Computed values

* tetragonal MgZnO2 (space group P4/mmm): DFT-PBE E_form -2.0 eV/atom
* trigonal TiSi3C4 (space group P3m1): PET-OMAD-S (machine-learned potential) E_form -0.2 eV/atom
* trigonal Ni2In3 (space group P-3m1): DFT-PBE E_form -0.2 eV/atom [lab value: formation enthalpy -103.6 kJ/mol, or -0.2147 eV/atom (298.15 K, experimental value quoted from Schmid)]
* trigonal Pb3Si2C3 (space group P3m1), 2D sheet, 1-layer: WC (remark: doubtful: it includes the strain energy of another functional's geometry) E_form 0.5 eV/atom
* rhombohedral Ga2AlInO6 (space group R3): DFT-PBE (remark: doubtful: it includes the strain energy of another functional's geometry) E_form -2.0 eV/atom
* rhombohedral ZrSeTe (space group R3m), 2D sheet, 1-layer: PBE+D3(BJ) E_form -0.9 eV/atom
* monoclinic Y3Ga2InN6 (space group Cm): DFT-PBE E_form -0.8 eV/atom
* PdTaNbS6 (space group Cm), sheet, 1 layer: PET-MAD-S 1.6 (machine-learned potential) (remark: doubtful: it includes the strain energy of another functional's geometry) E_form -1.0 eV/atom
* thortveitite-type In2Si2O7: DFT-PBEsol (remark: doubtful: it includes the strain energy of another functional's geometry) E_form -2.3 eV/atom
* trigonal Li2BaMgP2O8 (space group P-3): DFT (r2SCAN) (remark: doubtful: it includes the strain energy of another functional's geometry) E_form -2.9 eV/atom
* cinnabar HgTe: DFT-PBE E_form -0.1 eV/atom [lab value: HgTe (cubic, F-43m): formation enthalpy -32.2 kJ/mol (298 K)]
* rhombohedral MgGeBr6 (space group R3): PBE+D3(BJ) E_form -1.1 eV/atom
* InAl2N3 (space group Cm): DFT-PBE (remark: doubtful: it includes the strain energy of another functional's geometry) E_form -1.0 eV/atom
* monoclinic Mo2SeTe3 (space group Pm): PBE+D3(BJ) E_form -0.3 eV/atom
* In5AlN2Sb4 (space group Pm): PBE+D3 E_form 0.1 eV/atom
* monoclinic Mg4ZnCdO6 (space group Pm): RPBE E_form -2.0 eV/atom